Simulation summary

cubic KTaO3, -3.6% equibiaxial strain in (001)
functional: RPBE
remark: doubtful
hole effective mass mh* harmonically averaged over directions: 1.454 m0

cubic AuSn3 (Pm-3m)
functional: GGA-PBEsol
average Fermi velocity: 9.414 10⁵ m/s
modulus of rigidity (Hill average): 8.02 GPa
Young's modulus E in the Hill approximation: 23.19 GPa
elastic tensor component C11: 74.56 GPa
elastic tensor component C12: 69.40 GPa
elastic tensor component C44: 16.32 GPa

half-Heusler TiNiSi, uniaxial strain ε = +2.4% along [001]
functional: PET-OMat-S (machine-learned potential)
Tr(κL)/3 at room temperature: 28.51 W/(m K)
basal-plane (⊥ c) lattice thermal conductivity at room temperature: 29.23 W/(m K)
κL along the c axis at room temperature: 27.07 W/(m K)
directionally averaged lattice thermal conductivity at room temperature without isotope scattering: 32.38 W/(m K)

fluorite-type LuH2 (Fm-3m), +0.75% equibiaxial strain in (001)
functional: PET-MAD-S 1.6 (machine-learned potential)
V/N: 10.4 Å³ per atom
measured: unstrained LuH2 (Fm-3m): volume 10.62 Å³/atom (diffraction)

zinc-blende BP, under 20 GPa
functional: PET-OMAD-S (machine-learned potential)
bulk elastic modulus: 238 GPa
measured: BP (zinc blende, F-43m) at ambient pressure: bulk modulus 173 GPa (elastic measurements)

tetragonal GaAl2N3 (I-4m2)
functional: r²SCAN
V/N: 10.7 Å³ per atom

tetragonal ZrGeSb (P4/nmm)
functional: r²SCAN
N(E) within ~0.2 eV of EF: 0.315 states/eV per atom
free-carrier plasma energy averaged over all directions: 4.444 eV
basal-plane Drude plasma energy ħω_p: 5.186 eV
Drude plasma energy ħω_p along the c axis: 2.337 eV
ρ0λ averaged over transport directions: 18.65 10⁻¹⁶ Ω m²
in-plane ρ0 × λ (⊥ c): 13.81 10⁻¹⁶ Ω m²

trigonal Pb2MgS3 (P-3m1)
functional: LDA
formation energy from the elements: -0.89 eV/atom